DFT results

## ordered Ba₀.₂₅Ca₀.₇₅Al₂ in Cm
DFT-PBEsol results
density of states within about 0.4 eV of the Fermi energy: 0.515 states/eV per atom

## ordered InP₀.₅As₀.₅ in Pmn2₁, Ge atom occupying an In lattice site (next to 4 As), 1 in 16
DD-r2SCANH results
calculated largest energy gap near the Fermi level: 0.418 eV
calculated HOMO-LUMO gap: 0.000 eV

## Rh₆NiPt in Cmmm
DFT-PBEsol results
remark: doubtful: it relaxed to a cell whose proportions differ from the given one's by over 8%
formation energy referenced to the I4/mmm phases of Rh₃Ni and Rh₃Pt: 8.518 meV per atom
Poisson's ratio (Hill): 0.275
polycrystalline longitudinal sound velocity: 5.983 km s⁻¹
v_t (polycrystal): 3.333 km s⁻¹
Debye temperature from elastic constants: 465.5 K

## K2TeI4 in I4/mmm
DFT (r2SCAN) results
atomic volume: 45.1 A^3/atom

## TaNi₄Ga in C2/m, (100) surface plane, 4.2 Å film
DFT (r2SCAN) results
mean distance to the closest neighbouring atom: 2.404 angstrom
slab thickness between the outermost nuclei: 2.458 angstrom
shortest interatomic distance: 2.346 angstrom

## In₃AsSSe₂ in Pmn2₁
DFT (r2SCAN) results
directionally averaged hole effective mass (harmonic mean): 1.130 m_0

## bridgmanite (magnesium metasilicate), Pb atom occupying a Si lattice site, 25% Pb
SCAN+rVV10 results
remark: doubtful
calculated largest energy gap near the Fermi level: 2.667 eV
expt.: undoped MgSiO3 (enstatite, Pbca): band gap 8.8 eV (300 K, normal-incidence specular reflectance)

## scandium(III) selenide in P2₁/m
mBEEF results
directionally averaged hole effective mass (harmonic mean): 0.587 m_0

## Sr₂TeH₂ in I4/mmm, (100) surface plane, 10.3 Å film
DFT (r2SCAN) results
surface formation energy: 0.98 J/m2

## L12 titanium trialuminide in Pm3̄m, Pt atom occupying an Al lattice site, 1 in 24
optB88-vdW results
density of states within about 0.4 eV of the Fermi energy: 0.484 states/eV per atom

## ordered K₀.₅Na₀.₅TaS₃ in Cm
hybrid DFT (HSE06) results
calculated electronic band gap: 0.73 eV

## cubic SrRuO3 in Pm-3m
PET-OMat-S (machine-learned potential) results
polycrystalline longitudinal sound velocity: 6.064 km s⁻¹
v_t (polycrystal): 3.107 km s⁻¹
Debye temperature from elastic constants: 446.3 K
expt.: SrRuO3 (Pnma): longitudinal speed of sound 6.31 km/s (at 97% of the theoretical density, at room temperature, by ultrasonic pulse-echo, on a sintered polycrystal), transverse speed of sound 3.083 km/s (polycrystal, 295 K, experimental column of Table IV), Debye temperature 448 K (polycrystal, from elastic constants, speeds of sound)

## spinel cadmium aluminate
DFT-PBEsol results
Hill shear modulus: 69.29 GPa
Young's modulus (Voigt–Reuss–Hill average): 185.0 GPa
elastic stiffness constant C11: 239.8 GPa
elastic stiffness constant C12: 160.1 GPa
elastic stiffness constant C44: 100.3 GPa
Poisson's ratio (Hill): 0.335

## ruthenium monoboride in P6̄m2, Li atom occupying a Ru lattice site, 1 in 18
DFT (r2SCAN) results
ΔE_sub: 2.34 eV

## In5NAsPSb2 in Pm
DFT (r2SCAN) results
remark: doubtful: it includes the strain energy of another functional's geometry
formation energy referenced to the R3m phases of In₅NP₂Sb₂ and In₅NAs₂Sb₂: 0.538 meV per atom

## Lu₂NbVO₈ in I4̄m2
WC results
formation enthalpy: -3.13 eV per atom